In experiments on FeTiO3 (ilmenite, R-3), the ordered moment is 4 μB (for Fe).
Q: What does r2SCAN+U+rVV10 give for FeTiO3 (P1, triclinic)?
A: The maximum atomic magnetic moment μ_max is 3.40 Bohr magnetons, the saturation magnetization is 0.66 T and the min(E_non-FM) − EFM is -14 meV per magnetic atom.

Task: estimate the r2SCAN+U result for Mn3Fe2VO8 (R3m, rhombohedral).
Answer: maximum atomic magnetic moment μ_max 4.06 Bohr magnetons, saturation magnetization 1.04 T and min(E_non-FM) − EFM -112 meV per magnetic atom

Q: What does r²SCAN give for CuMg3O4 (C2/m, monoclinic)?
A: The maximum atomic magnetic moment μ_max is 0.67 Bohr magnetons, the saturation magnetization is 0.00 T and the min(E_non-FM) − EFM is -7 meV per magnetic atom.

Task: estimate the r²SCAN result for LiFe4Al8 (I4/mmm, tetragonal).
Answer: maximum atomic magnetic moment μ_max 2.01 Bohr magnetons, saturation magnetization 0.47 T, magnitude of the spin polarisation P at the Fermi energy 19 % and min(E_non-FM) − EFM 24.9 meV per magnetic atom

Q: What does r²SCAN give for Mn2Fe6C (Fm-3m, cubic)?
A: The maximum atomic magnetic moment μ_max is 3.93 Bohr magnetons, the saturation magnetization is 0.27 T, the magnitude of the spin polarisation P at the Fermi energy is 48 % and the min(E_non-FM) − EFM is -16 meV per magnetic atom.

Q: What does r²SCAN give for PaCo2Ge2 (I4/mmm, tetragonal)?
A: The maximum atomic magnetic moment μ_max is 1.07 Bohr magnetons, the saturation magnetization is 0.17 T and the magnitude of the spin polarisation P at the Fermi energy is 23 %.

Q: What does r²SCAN give for CrNi3B4 (Cmc21, orthorhombic)?
A: The maximum atomic magnetic moment μ_max is 1.49 Bohr magnetons, the saturation magnetization is 0.32 T, the magnitude of the spin polarisation P at the Fermi energy is 3 % and the min(E_non-FM) − EFM is 15 meV per magnetic atom.

In the lab, FeO (Fm-3m) shows an ordered moment of 4.03 μB (for Fe, for the composition Fe₀.₉₉O, at 8 K, by neutron diffraction, on a powder).
Task: estimate the r2SCAN+U result for FeO (C2/c, monoclinic).
Answer: maximum atomic magnetic moment μ_max 3.37 Bohr magnetons, saturation magnetization 0.00 T and min(E_non-FM) − EFM -60.5 meV per magnetic atom

Q: What does r2SCAN+rVV10 give for EuLuAgTe3 (Cmcm, orthorhombic) (remark: the magnetic order is undecided)?
A: The maximum atomic magnetic moment μ_max is 6.93 Bohr magnetons, the saturation magnetization is 0.47 T and the min(E_non-FM) − EFM is 1 meV per magnetic atom.

Task: estimate the PBE result for FeCoIr (I4mm).
Answer: maximum atomic magnetic moment μ_max 2.48 Bohr magnetons, saturation magnetization 0.00 T, magnitude of the spin polarisation P at the Fermi energy 0.0 % and min(E_non-FM) − EFM -51 meV per magnetic atom

Q: What does HSE06 give for Cs2FeF7 (I4/mmm, tetragonal)?
A: The maximum atomic magnetic moment μ_max is 3.22 Bohr magnetons, the saturation magnetization is 0.00 T and the min(E_non-FM) − EFM is -365 meV per magnetic atom.

Q: What does r2SCAN+rVV10 give for RbTi(CO3)2 (R-3m)?
A: The maximum atomic magnetic moment μ_max is 0.68 Bohr magnetons, the saturation magnetization is 0.00 T and the min(E_non-FM) − EFM is -4 meV per magnetic atom.